First-principles data

BaZnGa (Pnma) was studied in PET-MAD-S 1.6 (machine-learned potential), where its isotropic shear modulus μ (Hill approximation) equals 17.68 GPa, its Young's modulus (Voigt–Reuss–Hill average) equals 44.86 GPa, its isotropic Poisson ratio (VRH) equals 0.269, its longitudinal wave velocity of the polycrystalline aggregate equals 3.072 km s⁻¹, its transverse sound velocity v_t of the polycrystalline aggregate equals 1.728 km s⁻¹ and its θ_D from the mean sound velocity equals 194.6 K.
Ca5N2S2 (C2/m) was studied in r2SCAN+D4, where its calculated electronic band gap equals 1.87 eV.
A Cd substitutional on Si in C40 CrSi₂ (16.7% Cd) was studied in GGA-PBEsol (remark: doubtful: the moment doesn't fit the electron count, so bands are partly filled on this k-mesh), where its net spin magnetic moment per cell equals 0.603 Bohr magnetons and its largest single-site spin moment (m_max) equals 0.232 Bohr magnetons.
triclinic Bi₂ZnMg₃Sb₂N₈ (P1, triclinic) was studied in GGA-PBEsol, where its calculated electronic band gap equals 0.86 eV.
Within HSE03, a (100) surface slab of GaAgSc (about 9 Å thick ({11-20} on the underlying hexagonal axes)) is found to have a calculated electronic band gap of 0.00 eV.
Within LAK, Mg2SbAs3 (Cmc21) is found to have an energy at which optical absorption first reaches 10 per micrometre of 1.691 eV, a R(589 nm) of 31.57 %, a n(589 nm) of 3.277, an extinction coefficient κ (λ = 589 nm) of 0.928, a n(193 nm) of 1.602 and an extinction coefficient κ (λ = 193 nm) of 2.218.
Within GAM, a (101)-oriented tetragonal IrMn₂Hf₃ surface (P4/mmm, tetragonal) (12.0 Å film) is found to have a vacuum work function of 3.40 eV.
Within PET-OMat-S (machine-learned potential), a Pb substitutional on Pd in tetragonal CuPdPtFe (I4̄m2, tetragonal) (1 in 8) is found to have a substitution energy of 1.73 eV.
Within MN12-SX, K2Al2SeS3 (P1) is found to have an energy at which optical absorption first reaches 10 per micrometre of 4.761 eV, a R(589 nm) of 11.61 %, a n(589 nm) of 2.034, an extinction coefficient κ (λ = 589 nm) of 0.000, a n(193 nm) of 2.531 and an extinction coefficient κ (λ = 193 nm) of 1.237.
A S substitutional on O (site 2 of 2) in orthorhombic GaLaO₃ (1 in 24) was studied in HISS, where its calculated widest gap in the density of states around E_F equals 5.499 eV and its calculated E_gap (HOMO-LUMO) equals 5.499 eV. In the lab, undoped GaLaO3 (Pnma) shows a band gap of 4.4 eV.
Within GGA-PBEsol, HfCrP (P-62m) is found to have a bulk modulus B of 216 GPa.
Within GGA-PBEsol, the (001) surface of TiNbSi4 (C2/m) (21.5 Å film) is found to have a density of states N(E) averaged over approximately E_F ± 0.2 eV of 0.415 states/eV per atom.
a (100)-oriented orthorhombic HgCd₄S₄Te surface (Imm2, orthorhombic) (8.5 Å film) was studied in r2SCAN+rVV10, where its valence band maximum below the vacuum level equals 5.51 eV.
rhombohedral In₄P₃As (R3m, rhombohedral) was studied in GGA-PBEsol, where its E_form equals -0.20 eV atom⁻¹.
Neutral Pt on the Rh site in trigonal In₃Pt₂RhMg₃ (P31m, trigonal) (54-atom cell, from the pure elements) was studied in HSE (remark: doubtful: it includes the strain energy of another functional's geometry), where its E_f equals -0.19 eV.
Within GGA-PBEsol, TiVMo2N4 (P3m1) (remark: without LO-TO splitting) is found to have a top zone-centre optical mode of 637 1/cm.
Within SevenNet-l3i5 (machine-learned potential), monoclinic In₃Tl₃Au₆Ba₂ (Pm, monoclinic) is found to have a V/N of 26.9 A^3/atom.
Neutral S on the Si site in triclinic Ag₂BaSiSTe₃ (P1, triclinic) (32-atom cell, from the pure elements) was studied in GGA-PBEsol, where its E_f equals 2.05 eV.
monoclinic Mg₂Si₂PAs₃ (C2, monoclinic) was studied in DD-RSH-CAM, where its calculated widest gap in the density of states around E_F equals 1.908 eV and its calculated E_gap (HOMO-LUMO) equals 1.908 eV.
Within HSE06+D3(BJ), monoclinic TiAsSe₄ (P2/m, monoclinic) is found to have a calculated electronic band gap of 0.00 eV.
Within SevenNet-l3i5 (machine-learned potential), hexagonal Hf₃C (P6₃22, hexagonal) is found to have a bulk modulus B of 107 GPa.
Ta3Se12I (P4/mnc) was studied in r²SCAN, where its elastic constant C44 equals 0.78 GPa and its isotropic Poisson ratio (VRH) equals 0.342.
a (110)-oriented cubic SnIrRuMg surface (F4̄3m, cubic) (8.9 Å film) was studied in SG4, where its vacuum work function equals 4.45 eV.
monoclinic In₂Sb₄Se₄Te₅ (Cm, monoclinic) was studied in MGGAC, where its calculated electronic band gap equals 0.60 eV.